Calculated properties

HfSn4Se10 [P-3m1], -1.5% uniaxial strain along [1-100] by HSE06+D3 → calculated minimum direct energy gap 1.681 eV, energy difference ΔE with respect to the unstrained lattice 1.569 meV atom⁻¹, uniaxial stress (+ tensile, − compressive) -1.617 GPa
AlMnNb₆ [Pm-3] by PET-OMat-S (machine-learned potential) → B_0 176 GPa
TiRh3 [Pm-3m], +3.6% biaxial strain in the (110) plane by MVS → average Fermi velocity 3.675 10⁵ m/s
Al₃Y₂ [Cmcm] by PET-OMat-S (machine-learned potential) → atomic volume 22.5 A^3/atom
Cd₂Ni₃Cu₃ [Pmmm] by DFT-PBEsol (remark: without LO-TO splitting) → ω_max(Γ) 248 1/cm
Hf5Fe [C2/m] by DFT-PBEsol → density of states within about 0.2 eV of the Fermi energy 1.076 states/eV per atom
H₃Se₂ [P1], P = 2 GPa by r2SCAN+D3(BJ) (remark: doubtful) → harmonic mean of the directional hole effective masses 0.939 m0
Ga₂Ni₂Sr [P4/nmm] by MACE-MPA-0 (machine-learned potential) → ΔH_f -0.40 eV per atom
YFe2Sn2 [I4/mmm], on the lattice of YPd2Sn2 by PBEsol+DMFT → maximum long-time d-shell magnetic moment in the paramagnetic phase 2.104 μB, maximum short-time (τ = 0) d-shell moment 2.467 μB
Y2Ni3TlGe4 [P-4m2] by vdW-DF-cx → density of states within about 0.2 eV of the Fermi energy 0.354 states/eV per atom
Ag3SO4F [P-43m], -3.6% biaxial strain in the (001) plane, other dimensions held by DFT (LDA) → average electron effective mass 0.40 m0
CoMoTaTi [F-43m] by rSCAN → ΔH_f -0.19 eV per atom
NiZnN [P4/mmm] by vdW-DF3-opt1 → average Fermi velocity 2.915 10⁵ m/s, VRH shear modulus G 42.57 GPa, Hill Young's modulus E_H 117.6 GPa, second-order elastic constant C11 192.4 GPa, second-order elastic constant C12 109.8 GPa, second-order elastic constant C13 116.0 GPa
Ba4TeSI2 [P-1] by DFT-HSE06 → calculated band gap 0.00 eV
Al₂Co₅V [R-3m] by MACE-MPA-0 (machine-learned potential) → ΔH_f -0.33 eV per atom
Ba3Tb2O5Cl2 [I4/mmm], +1.2% biaxial strain in the (110) plane by DFT-PBEsol → lattice parameter a 4.413 Å, lattice constant c 24.99 Å, mass per unit volume 6.011 g cm⁻³, ⟨d_NN⟩ 2.487 Å, shortest Tb nearest-neighbour distance 2.146 Å, longest Tb–neighbour distance in the first coordination sphere 2.226 Å; vs observed: unstrained Ba3Tb2O5Cl2 (I4/mmm): a = 4.432, c = 24.765 Å (single crystal, 200 K, single-crystal X-ray diffraction)
AlNbO4 [P21212] by optPBE-vdW → B_0 201 GPa
InVHf₂ [P4/mmm], biaxial ε_∥ = -0.5%, (001) plane by DFT-r2SCAN → atomic volume 19.6 A^3/atom
Pb4SnS4Te [I4mm], +0.5% uniaxial strain along [100] by DFT-r2SCAN → energy difference ΔE with respect to the unstrained lattice 0.122 meV atom⁻¹, uniaxial stress (+ tensile, − compressive) 0.270 GPa
C₁₈H₁₀Cl₂O₂Se₂ [P2₁/c] by rVV10 → ΔH_f -0.15 eV per atom
Ni₃ZrGe₂Si₂ [Pm], [010], [100] shear strain component = +3.6% by DFT-PBEsol → density of states within about 0.2 eV of the Fermi energy 0.423 states/eV per atom, energy difference ΔE with respect to the unstrained lattice 3.402 meV atom⁻¹, shear component of the stress tensor 2.210 GPa
Pd₂PtFeMn₂ [P4mm], lattice parameters set to Mn₂FePtNi₂ values by PBEsol+DMFT → calculated band gap 0.00 eV
ordered Sn₀.₆₂₅Si₀.₃₇₅ [P-4m2] by DFT-PBEsol → B_0 55 GPa
FeSc₂Mg [P4/mmm], biaxial ε_∥ = +2%, (001) plane by SevenNet-0 (machine-learned potential) → wavenumber of the lowest-lying optical phonon at the Brillouin zone centre (negative if imaginary) -69.50 1/cm